| crystal | symmetry | functional | remark | result | lab value |
|---|---|---|---|---|---|
| BaSiF6 | Fm-3m, cubic | PET-MAD-S 1.6 (machine-learned potential) | - | Voigt–Reuss–Hill shear modulus 11.68 GPa; aggregate Young's modulus Y (VRH) 32.64 GPa; elastic tensor component C11 118.3 GPa; elastic tensor component C12 20.24 GPa; elastic tensor component C44 1.68 GPa; polycrystalline Poisson's ratio ν (Hill average) 0.397 | - |
| CaAuAg3 | I4mm | PBEsol | - | density of states within about 0.2 eV of the Fermi energy 0.387 states/eV per atom | - |
| SrGeSSe | P4/mmm | vdW-DF | - | computed min. direct gap 0.948 eV | - |
| Mo3WNb | Cmcm, orthorhombic | HSE06 | - | speed of sound (shear waves, polycrystal) 3.395 km/s; elastic Debye temperature θ_D 448.4 K | - |
| beta-PbO | Pbcm | PBEsol | doubtful: it includes the strain energy of another functional's geometry | E_f -1.1 eV/atom | formation enthalpy -217.3 kJ/mol (at 298 K) |
| Cd2Ag2Ba2S5 | C2/m, monoclinic | HSE06 | - | E_f -1.2 eV/atom | - |
| SnBaTe2 | R-3m, rhombohedral | PET-OMat-S (machine-learned potential) | without LO-TO splitting | top zone-centre optical mode 109 cm-1 | - |
| 2H-SnS2 | P-3m1 | PET-OMat-S+D3(BJ) (machine-learned potential) | - | lattice thermal conductivity (κ_xx + κ_yy + κ_zz)/3 at 300 K 9.523 W/mK; κ_L perpendicular to c at 300 K 13.66 W/mK; c-axis lattice thermal conductivity at 300 K 1.247 W/mK; lattice thermal conductivity (κ_xx + κ_yy + κ_zz)/3 at 300 K with one isotope per element 9.734 W/mK | SnS2 (P-3m1): thermal conductivity 3.45 W/(m K) (nanostructure, 16 nm, in the basal plane, 295 K, microfabricated thermoelectric measurement platform) |